Computed values

half-Heusler LuPtBi by LAK → a 6.734 Å; vs experiment: a = 6.586 Å (295 K, powder X-ray diffraction refinement)
half-Heusler TiNiSb by DFT-HSE06 → a 5.930 Å; vs experiment: a = 5.878 Å (diffraction)